crystal, space group, case, functional, volume per atom [Å3/atom], measured
Cr3SnC, No. 221, -, r²SCAN, 13.6, -
SrPo, Fm-3m, -, PBE, 40.7, volume 39.23 Å³/atom (diffraction)
Cs2NSe6, P-1, -, r²SCAN, 36.5, -
V3N2, I4/mmm, -, PBE, 10.0, -
TiCl3, No. 15, -, r²SCAN+U+rVV10, 22.2, TiCl3 (R-3): volume 24.04 Å³/atom (diffraction)
Lu2Se3, No. 12, -, r²SCAN+rVV10, 24.3, -
NaCaBi, No. 216, -, r²SCAN+rVV10, 34.3, -
LaYTe3, No. 160, -, rev-vdW-DF2, 36.6, -
NbCrCo2Sb2, No. 122, -, PBE, 17.3, -
Bi2Ge2AsTe5, No. 166, -, r²SCAN+D4, 29.8, -
delafossite AgScO2, -, -, PBE, 14.1, -
KAg3Cd(CN)6, P312, -, r²SCAN, 19.9, -
H2Si3O5, No. 40, -, r²SCAN, 23.1, -
LaBe2H7, No. 92, -, r²SCAN, 8.0, -
TaCo2IrH, No. 51, -, r²SCAN, 10.7, -
AlPS4, No. 112, -, r²SCAN+rVV10, 24.1, AlPS4 (P222): volume 23.99 Å³/atom (diffraction)
Cs2Mn4Sb3H, No. 38, -, r²SCAN+rVV10, 29.5, -
Na2CdSn, P63/mmc, -, PBE, 28.3, volume 27.25 Å³/atom (diffraction)
Ti2Cu5In, No. 123, -, r²SCAN, 14.2, -
TlAsO3, P-421c, no spin, r²SCAN+rVV10, 16.6, -
Zr3O, No. 167, -, PBE, 18.1, volume 17.83 Å³/atom (diffraction)
TlBiSe2, No. 194, -, r²SCAN+rVV10, 29.5, -
Zr2Fe14Co3, No. 166, -, PBE, 12.8, -
Y2Re3Ru, R-3m, -, r²SCAN, 18.4, -